[r2SCAN+rVV10] Cu2 Si1 Te3 (space group No. 36): bulk modulus = 61 GPa
[DFT (r2SCAN)] Ag2 Al1 Ga1 Te4 (space group No. 121): bulk modulus = 47 GPa
[DFT (r2SCAN)] B3 O1 Sc2 (space group No. 166): bulk modulus = 120 GPa
[DFT-PBEsol] LiZr3TaN6 (space group C2): bulk modulus = 196 GPa
[DFT (r2SCAN)] ScHfIr2BiTe (space group I-4): bulk modulus = 139 GPa
[DFT (r2SCAN)] Au3 Na2 Pd1 (space group No. 166): bulk modulus = 86 GPa
[DFT-PBEsol] Ca1 Sn1 Y2 (space group No. 123): bulk modulus = 48 GPa
[DFT (r2SCAN)] Al1 Ni1 Si1 (space group No. 46): bulk modulus = 155 GPa
[DFT (r2SCAN)] C3 Ca2 Mg1 O9 (space group No. 9): bulk modulus = 79 GPa
[r2SCAN+rVV10] orthorhombic bismuth metasilicate (space group No. 36): bulk modulus = 87 GPa; vs expt.: Bi2SiO5 (monoclinic ferroelectric, Cc): bulk modulus = 69 GPa (300 K, high-pressure synchrotron powder XRD)
[DFT (r2SCAN)] N15 Sr8 Ti8 (space group No. 115): bulk modulus = 121 GPa
[DFT (r2SCAN)] Li3TaO4 (space group P2/c): bulk modulus = 101 GPa
[DFT (r2SCAN)] Ge1 Hf2 N4 (space group No. 227): bulk modulus = 225 GPa
[r2SCAN+U] Ca9FeO10 (space group C2/m): bulk modulus = 121 GPa
[DFT (r2SCAN)] cadmium peroxide (CdO₂) (space group No. 58): bulk modulus = 125 GPa
[DFT (r2SCAN)] HfTaAl6 (space group P4/mmm): bulk modulus = 128 GPa